* In2GaAlS6 [Cm]: PBEsol mean electron mass 0.17 m_e
* orthorhombic MnNiSnO$_4$ [#74]: PBE+U net moment 0.00 μB/atom
* SnGe7 [Pmm2]: r²SCAN volume 24.3 Å³/atom
* tetragonal CoCu$_2$Sn [#99]: r²SCAN density of states within about 0.2 eV of the Fermi level 0.525 states/eV per atom, mean Fermi velocity 4.430 10⁵ m/s, spin polarisation near the Fermi level -31.34 %, largest spin moment on one atom 1.148 μB
* trigonal Al$_2$AsSb [#156], +1% biaxial strain in the (0001) plane: PET-OMAD-S (machine-learned potential) energy relative to the unstrained cell 1.942 meV/atom, mean in-plane stress, positive in tension 1.192 GPa
* orthorhombic FeVO$_4$ [#63]: PBEsol net moment 0.78 μB/atom
* tetragonal BaCuRuAs$_2$ [#119], +1.5% biaxial strain in the (001) plane: r²SCAN calculated band gap 0.00 eV
* GeSiO4 [Cmmm], +2% uniaxial strain along [001], other dimensions held: PBEsol lowest optical phonon at the zone centre (negative if imaginary) 186.7 cm⁻¹
* hexagonal TiSb [#194], started as wurtzite: PBE energy of formation -0.11 eV/atom; vs observed: formation enthalpy -140.6 kJ/mol (combustion calorimetry)
* hexagonal HfC [#186], started as P63mc (form 2): HSE06@PBE calculated smallest direct gap 1.421 eV
* orthorhombic CdZn$_2$O$_3$ [#44]: PBEsol lattice constant a 3.302 Å, lattice constant b 10.01 Å, lattice constant c 4.729 Å, density 6.184 g/cm³, mean distance to the nearest neighbour 2.000 Å, shortest distance from Zn to its first shell of neighbours 1.960 Å
* w-BN [P63mc], at 8 GPa: PBE (remark: without LO-TO splitting) top optical phonon 1129 cm-1; vs observed: BN (hexagonal, P63/mmc) at ambient pressure: highest zone-centre phonon 1370 cm⁻¹ (Lorentz oscillator parameters from literature infrared data)
* trigonal GaAl$_2$PAs$_2$ [#156]: GW (G₀W₀@LDA) calculated band gap 1.54 eV
* rhombohedral NbSSe [#160]: GFN1-xTB (tight binding) density of states within about 0.2 eV of the Fermi level 1.437 states/eV per atom, mean Fermi velocity 1.213 10⁵ m/s
* WTe2, sheet, -0.8% uniaxial strain in its plane, at right angles to a shortest lattice vector: Stillinger-Weber (force field) lowest optical phonon at the zone centre (negative if imaginary) 111.2 cm⁻¹
* tetragonal HfSi$_3$N$_4$ [#123]: optB88-vdW (remark: doubtful: it includes the strain energy of another functional's geometry) energy of formation -0.23 eV/atom
* Ga2Al2SbAs3 [P-4m2]: SCAN volume 24.3 Å³/atom
* cubic Pb$_2$ZrSnO$_6$ [#225]: PBEsol energy of formation -1.98 eV/atom
* monoclinic Cu$_2$CoSnSe$_4$ [#5]: HSE06 largest spin moment on one atom 2.491 μB
* hexagonal Ni$_2$PBr [#187]: PBE density of states within about 0.2 eV of the Fermi level 0.925 states/eV per atom, mean Fermi velocity 2.569 10⁵ m/s
* tetragonal GeSnSTe [#123], at 4 GPa: r²SCAN lattice constant a 4.152 Å, lattice constant c 5.716 Å, density 5.913 g/cm³, mean distance to the nearest neighbour 2.858 Å, shortest distance from Sn to its first shell of neighbours 2.858 Å, longest distance from Sn to its first shell of neighbours 2.936 Å
* MoSTe, 2D form: rev-vdW-DF2 calculated smallest direct gap 1.417 eV
* tetragonal TiWO$_5$ [#107]: r²SCAN (remark: doubtful) mean electron mass 0.41 m_e
* monoclinic CdHg$_2$Zn$_3$O$_6$ [#8], +3% biaxial strain in the (100) plane: LDA calculated band gap 0.00 eV
* β-MgPd3 [Pm-3m]: PBE volume 15.9 Å³/atom
* orthorhombic Mg$_2$CdZn$_2$Te$_5$ [#44], -0.75% biaxial strain in the (010) plane: r²SCAN longest distance from Te to its first shell of neighbours 2.815 Å, strain normal to the (010) plane 0.617 %
* orthorhombic Li$_3$BiO$_4$ [#31]: PBE energy of formation -1.55 eV/atom
* monoclinic Sn$_4$Ge$_9$Si$_3$ [#8], -2% biaxial strain in the (100) plane: GFN1-xTB (tight binding) energy relative to the unstrained cell 8.394 meV/atom, mean in-plane stress, positive in tension -2.694 GPa
* orthorhombic Pb$_6$C$_5$Ge [#25]: SCAN density of states within about 0.4 eV of the Fermi level 0.114 states/eV per atom
* trigonal In$_2$AlGaN$_4$ [#156], +0.8% uniaxial strain along [11-20]: PBE0@PBE calculated band gap 2.34 eV
* rhombohedral Mo$_2$PS$_2$ [#166], at 4.5 GPa: PBE+D3(BJ) density of states within about 0.2 eV of the Fermi level 0.645 states/eV per atom
* orthorhombic Al$_3$As$_2$Sb [#44], +2.4% uniaxial strain along [100]: LDA energy relative to the unstrained cell 4.253 meV/atom, uniaxial stress, positive in tension 2.319 GPa